Computed values

A neutral missing oxygen atom (site 2 of 6) in Cd2 Mg1 O6 Zn3 in P3m1, #156 (36 atoms per supercell, pure elements as reference) was studied in GGA-PBE, where its E$_f$ equals 3.25 eV. In experiments on Ge1 Si1 Ta1 (phase not stated), the band gap is 0 eV (metallic, no gap). Ge1 Si1 Ta1 in P3$_2$12, #153 was studied in r²SCAN, where its calculated band gap equals 0.00 eV. A two-dimensional crystal of Br1 Cr1 S1 in Pmmn, #59 (1L) was studied in HSE, where its E$_{vac}$ − E$_{CBM}$ equals 5.07 eV. Within GGA-PBE, the Cs1 I3 (001) surface in Pnma, #62 (5.2 Å thick layer) is found to have an E$_{surf}$ of 0.05 J m⁻². Co2 Fe1 Pt1 in C2/m, #12 was studied in DFT-LDA, where its average band velocity magnitude at E$_F$ equals 2.711 10⁵ m/s and its maximum atom-resolved spin moment equals 2.376 μB. When Fe2 Mg1 O4 (spinel, Fd-3m) is measured, the ordered moment is 2.48 μB (for Fe, Fe3+ on octahedral B site, 14 mol% Mg on A sites, neutron diffraction). Within HSE03, Fe2 Mg1 O4 in I4$_1$/amd, #141 is found to have a calculated maximum gap around the Fermi energy of 2.555 eV, a calculated E$_{LUMO}$ − E$_{HOMO}$ of 2.555 eV and a maximum atom-resolved spin moment of 4.213 μB. the C1 Ga2 O1 (11-20) surface in R3m, #160 (8.2 Å thick layer) was studied in r²SCAN, where its E$_{vac}$ − E$_{CBM}$ equals 4.51 eV. A sheet of PbBr2 was studied in WC, where its calculated band gap equals 2.62 eV. Within DFT-LDA, As substituting for Se in a sheet of FeSe (5.56% As) (remark: doubtful) is found to have an electronic density of states near the Fermi level (within about 0.4 eV) of 0.804 states/eV per atom. A neutral Mo vacancy in WMoP3As in Cm (36-atom cell, from the pure elements) was studied in GGA-PBEsol, where its E$_f$ equals 3.29 eV. the Fe1 Ni2 Pt1 (110) surface in Pmmm, #47 (4.2 Å thick layer) was studied in r²SCAN (remark: doubtful: it includes the strain energy of another functional's geometry), where its E$_{surf}$ equals 1.88 J m⁻². Within GGA-PBE, the (100) surface of NiCuAl in Imm2 (9.7 Å film) is found to have a mean NN distance of 2.474 Å, a separation of the film's two opposite outermost atomic planes of 8.259 Å and a minimum atomic pair distance r$_{min}$ of 2.419 Å. S2 Si1 in P2$_1$/c, #14 was studied in PBE+D3(BJ), where its a-axis lattice constant equals 6.162 Å, its b equals 7.710 Å and its cell length c equals 5.825 Å. the fluorite-type AuIn$_2$ (110) surface (9.2 Å thick layer) was studied in DFT-LDA (remark: doubtful), where its electronic density of states near the Fermi level (within about 0.2 eV) equals 0.383 states/eV per atom. Experiment gives SiC (F-43m) a volume of 10.35 Å³/atom (diffraction). Within r²SCAN, 3C-SiC in F-43m is found to have an atomic volume of 10.3 A^3/atom. Within MACE-MPA-0 (machine-learned potential), SnSi5Ge6 in P-4m2 is found to have an incompressibility of 69 GPa. Within GGA-PBEsol, Nb substituting for Ta (next to 2 Ta and 6 W) in TaW in P2/m (1 in 16) is found to have a substitution energy E$_{sub}$ of 0.04 eV. A two-dimensional crystal of Nb1 S3 Te1 W1 was studied in PET-OMAD-S (machine-learned potential), where its ΔH$_f$ equals -0.83 eV per atom. In experiments on bulk Bi1 I1 Te1 (P-3m1), the band gap is 0.38 eV. Within PBEsol+D3, a two-dimensional crystal of Bi1 I1 Te1 in P6$_3$mc, #186 (2L) is found to have a calculated minimum direct band gap of 1.378 eV. Within optB88-vdW, S10 Sn4 Ta1 in P-3m1, #164 is found to have an electronic density of states near the Fermi level (within about 0.4 eV) of 0.172 states/eV per atom. Tungsten substituting for vanadium in Sb1 Se4 V1 in P-6m2, #187 (+2% biaxial strain in the (0001) plane (indexed on the ordered cell), 1 in 4) was studied in PET-OMat-S (machine-learned potential) (remark: doubtful: it includes the strain energy of another functional's geometry), where its substitution energy E$_{sub}$ equals 0.79 eV. Within MACE-MPA-0 (machine-learned potential), phosphorus substituting for arsenic in CuPt-ordered GaAs$_{0.5}$Sb$_{0.5}$ in R3m, #160 (1 out of 7) is found to have a substitution energy E$_{sub}$ of -0.04 eV. A neutral missing mercury atom (site 8 of 8) in Hg8 S3 Se3 Te2 in P3m1, #156 (calculated in a cell of 48 atoms) was studied in DFT-LDA, where its mean outward relaxation of the nearest neighbours around the defect equals -0.137 Å and its maximum atomic displacement in the host lattice equals 0.482 Å. The (111) surface of VZn3 in Pm-3m (6.5 Å film) was studied in GGA-PBEsol, where its calculated band gap equals 0.00 eV.